Calculated properties

We ran HSE06 on ordered Rb0.75Li0.25F (space group R-3c) and found that its computed minimum direct energy gap is 7.60 eV. When OsAlP (space group Aea2) is calculated with HSE06, the computed minimum direct energy gap is 1.35 eV. When As3LiO8 (space group Cmmm) is calculated with HSE06, the computed minimum direct energy gap is 2.35 eV and the computed Eg (with SOC) is 2.35 eV. We ran HSE06 on DyHS (space group P6_3/mmc) (remark: 4f levels left out) and found that its computed minimum direct energy gap is 2.60 eV. When wurtzite beryllium sulphide is calculated with HSE06, the computed minimum direct energy gap is 6.22 eV. We ran HSE06 on BeO2Zn (space group I-42d) and found that its computed minimum direct energy gap is 4.62 eV. When GeO4Pt (space group I4_1md) is calculated with HSE06, the computed minimum direct energy gap is 2.83 eV. When ZnCN2 (space group R-3m) is calculated with HSE06, the computed minimum direct energy gap is 4.81 eV. When gallium(III) phosphide (space group Pnnm) is calculated with HSE06, the computed minimum direct energy gap is 2.15 eV. As measured, GaP (F-43m) has a smallest direct gap of 2.78 eV (E0 end point of the alloy series). When Sn3Te2Se (space group Pnma) is calculated with r2SCAN+rVV10, the computed minimum direct energy gap is 0.37 eV. We ran HSE06 on Tm6SeO12 (space group R-3) (remark: 4f levels left out) and found that its computed minimum direct energy gap is 4.31 eV and its computed Eg (with SOC) is 4.16 eV. We ran HSE06 on zinc(II) selenide (space group P4_2/mnm) and found that its computed minimum direct energy gap is 2.61 eV. In the lab, ZnSe (F-43m) shows a band gap of 2.67 eV (300 K, direct). We ran r²SCAN on Ca4MgSr5Te10 (space group R-3m) and found that its computed minimum direct energy gap is 2.70 eV. We ran HSE06 on TiP2O7 (space group Fdd2) and found that its computed minimum direct energy gap is 5.84 eV. When ordered Pt4IrTe1.5Se8.5 (space group Pm) is calculated with HSE06, the computed minimum direct energy gap is 0.86 eV. We ran HSE06 on GaNO2Si (space group C2/m) and found that its computed minimum direct energy gap is 5.23 eV. When Mn6O12Te (space group R-3) is calculated with HSE06, the computed minimum direct energy gap is 3.21 eV. When ThAl4C4 (space group I4/m) is calculated with HSE06, the computed minimum direct energy gap is 0.83 eV. When CsNOSn (space group Pbca) is calculated with HSE06, the computed minimum direct energy gap is 2.31 eV. We ran HSE06 on AuIn5S8 (space group F-43m) and found that its computed minimum direct energy gap is 0.71 eV. When Cd2SiTe4 (space group Pc) is calculated with r2SCAN+rVV10, the computed minimum direct energy gap is 1.49 eV. We ran HSE06 on Ba4Fe2H15KLi2 (space group P-3m1) and found that its computed minimum direct energy gap is 3.28 eV. When GeN2Sr (space group P2_1/c) is calculated with HSE06, the computed minimum direct energy gap is 4.01 eV, the ρ_calc is 5.15 g/cm^3 and the decomposition energy (negative if stable) is 25 meV per atom. We ran HSE06 on GdLu3O6 (space group R3) and found that its computed minimum direct energy gap is 5.75 eV, its computed Eg (with SOC) is 5.60 eV, its ρ_calc is 9.17 g/cm^3 and its decomposition energy (negative if stable) is 51 meV per atom. We ran HSEsol on Mg2N3Ta (space group Cmc2_1) and found that its computed minimum direct energy gap is 4.38 eV, its ρ_calc is 5.81 g/cm^3 and its decomposition energy (negative if stable) is 98 meV per atom. We ran HSE06 on ordered MgZnNI0.5Br0.5 (space group Pbca) and found that its computed minimum direct energy gap is 3.50 eV. We ran HSE06 on GeO6Si2 (space group C2) and found that its computed minimum direct energy gap is 6.98 eV. When Cs2FPbSb (space group R3m) is calculated with HSE06, the computed minimum direct energy gap is 0.98 eV. When Bi2SeS2 (space group R3m) is calculated with HSE06, the computed minimum direct energy gap is 1.07 eV. When BeGeLi2 (space group F-43m) is calculated with HSE06, the computed minimum direct energy gap is 1.68 eV. When ordered Mg0.5Zn0.5O (space group Pna2_1) is calculated with HSE06, the computed minimum direct energy gap is 3.87 eV, the ρ_calc is 4.26 g/cm^3 and the decomposition energy (negative if stable) is 40 meV per atom. In the lab, Mg0.5Zn0.5O (alloy, P63mc) shows a band gap of 4.5 eV (film). When CuH4Na3 (space group I-42m) is calculated with HSE06, the computed minimum direct energy gap is 3.51 eV and the ρ_calc is 2.09 g/cm^3.